First-principles data

CaCu$_{2}$GeS$_{2}$Te$_{2}$ (No. 1)
functional: SevenNet-l3i5 (machine-learned potential)
shear modulus (Hill average): 14.13 GPa
Young's modulus (Hill average): 38.27 GPa
Poisson's ratio (Hill average): 0.354
longitudinal speed of sound in a polycrystal: 3.643 km/s
transverse speed of sound in a polycrystal: 1.730 km/s
elastic Debye temperature: 199.3 K

Ni$_{2}$La$_{2}$O$_{7}$ (No. 227)
functional: DFT (PBEsol)
longitudinal speed of sound in a polycrystal: 6.487 km/s
transverse speed of sound in a polycrystal: 3.300 km/s
elastic Debye temperature: 481.8 K

Lu$_{2}$NO (No. 74)
functional: r2SCAN meta-GGA
formation energy: -2.6 eV/atom

ZnHg$_{4}$Se$_{4}$Te (No. 44), under biaxial strain of -2% in the (001) plane
functional: GAM
energy relative to the unstrained cell: 3.298 meV/atom
mean in-plane stress, positive in tension: -0.773 GPa

magnesium dichloride, 2D form, strained +1% along both in-plane axes
functional: HSE06 hybrid DFT
ionization potential: 9.3 eV

MgCoMn2B (P4/mmm)
functional: HSE06 hybrid DFT
magnetic moment: 1.8 μB/atom

GaAlNi$_{4}$Ti$_{2}$ (No. 123)
functional: PET-OMat-S (machine-learned potential)
elastic constant C44: 70.55 GPa
Poisson's ratio (Hill average): 0.371
longitudinal speed of sound in a polycrystal: 5.633 km/s
transverse speed of sound in a polycrystal: 2.552 km/s
elastic Debye temperature: 365.2 K

C$_{2}$H$_{7}$N$_{3}$S$_{2}$ (No. 2), at 1 GPa
functional: HSE06+D3(BJ)
calculated smallest direct gap: 2.465 eV

Co$_{2}$Pt$_{3}$ (No. 65)
functional: BEEF-vdW
density of states within about 0.2 eV of the Fermi level: 0.919 states/eV per atom
spin polarisation near the Fermi level: -66.10 %
largest spin moment on one atom: 1.991 μB

Pt$_{10}$TiHf (No. 12)
functional: SevenNet-l3i5 (machine-learned potential)
remark: without LO-TO splitting
highest zone-center phonon: 190 cm-1

Al$_{4}$IrNiLu$_{2}$ (No. 38), under biaxial strain of +1.5% in the (010) plane
functional: r2SCAN meta-GGA
lattice constant a: 7.041 Å
lattice constant b: 4.021 Å
lattice constant c: 10.07 Å
density: 8.253 g/cm³
mean distance to the nearest neighbour: 2.566 Å
shortest distance from Ni to its first shell of neighbours: 2.457 Å

PbLa2Se3 (P-3m1)
functional: SCAN
remark: doubtful: it includes the strain energy of another functional's geometry
formation energy: -1.6 eV/atom

In$_{2}$Ga$_{2}$As$_{3}$Sb (No. 156)
functional: DFT-LDA
formation energy: -0.2 eV/atom

GaIrCa$_{2}$O$_{6}$ (No. 12), under biaxial strain of -0.75% in the (010) plane
functional: MACE-MPA-0 (machine-learned potential)
volume: 12 Å³/atom

InGaS3 (Cmc21), -2.4% biaxial strain in the (010) plane
functional: r²SCAN+D3(BJ)
volume: 22 Å³/atom

Al5N3As2 (C2)
functional: DFT (PBEsol)
remark: without LO-TO splitting
highest zone-center phonon: 621 cm-1

AgInS2 (R-3m)
functional: HSE06 hybrid DFT
calculated band gap: 1.0 eV
lab value: AgInS2 (chalcopyrite, I-42d): band gap = 1.91 eV (300 K, direct, unpolarised light, photoconductivity)

AuCo$_{2}$Zr$_{2}$ (No. 71)
functional: EAM (force field)
remark: doubtful: it relaxed to a cell whose proportions differ from the given one's by over 8%
volume: 17 Å³/atom

SnMgLi$_{2}$Te$_{4}$ (No. 82)
functional: MACE-MPA-0 (machine-learned potential)
formation energy: -0.7 eV/atom

AgIrHf (No. 63)
functional: HSE06 hybrid DFT
formation energy: -0.5 eV/atom

Hf5VC6 (C2/m)
functional: DFT (PBEsol)
reflectance at 589 nm: 46.59 %
refractive index at 589 nm: 3.614
refractive index at 193 nm: 1.939

zirconium titanate (No. 13), under biaxial strain of -3% in the (010) plane
functional: r2SCAN meta-GGA
calculated smallest direct gap: 3.929 eV
lab value: unstrained ZrTiO4 (alloy, Pbcn): band gap = 3.65 eV (diffuse reflectance at room temperature)

C$_{6}$H$_{8}$F$_{4}$Hg$_{2}$N$_{2}$ (No. 2)
functional: rVV10
remark: doubtful: two programs disagree under rVV10
electron effective mass: 1.40 m_e

ZrWSnS6 (Cm)
functional: optB88-vdW
remark: doubtful
density of states within about 0.2 eV of the Fermi level: 0.356 states/eV per atom

ScCd$_{2}$CuTe$_{4}$ (No. 40)
functional: r2SCAN meta-GGA
electron effective mass: 0.98 m_e

MoMnFeZn (F-43m)
functional: PBEsol+SOC
magnetic moment: 0.2 μB/atom

Hf$_{2}$CTe (No. 194)
functional: r2SCAN meta-GGA
elastic constant C33: 299.3 GPa
elastic constant C44: 114.8 GPa
Poisson's ratio (Hill average): 0.221
longitudinal speed of sound in a polycrystal: 4.988 km/s
transverse speed of sound in a polycrystal: 2.986 km/s
elastic Debye temperature: 379.0 K

Fe$_{3}$Mn$_{2}$Ge (No. 194)
functional: r2SCAN meta-GGA
magnetic moment: 2.4 μB/atom

Mg$_{5}$Hg$_{2}$S$_{7}$ (No. 119)
functional: SevenNet-0 (machine-learned potential)
bulk modulus: 52 GPa

Co$_{3}$Pt$_{2}$Mn (No. 12)
functional: HSE06 hybrid DFT
remark: doubtful: the cell isn't fully relaxed
magnetic moment: 1.9 μB/atom

Ta$_{2}$PdO$_{6}$ (No. 113)
functional: DFT (PBEsol)
reflectance at 589 nm: 25.55 %
refractive index at 589 nm: 2.804
extinction coefficient at 589 nm: 0.772
refractive index at 193 nm: 1.652
extinction coefficient at 193 nm: 1.285

Ga$_{2}$InB$_{2}$P$_{5}$ (No. 160)
functional: r2SCAN meta-GGA
volume: 18 Å³/atom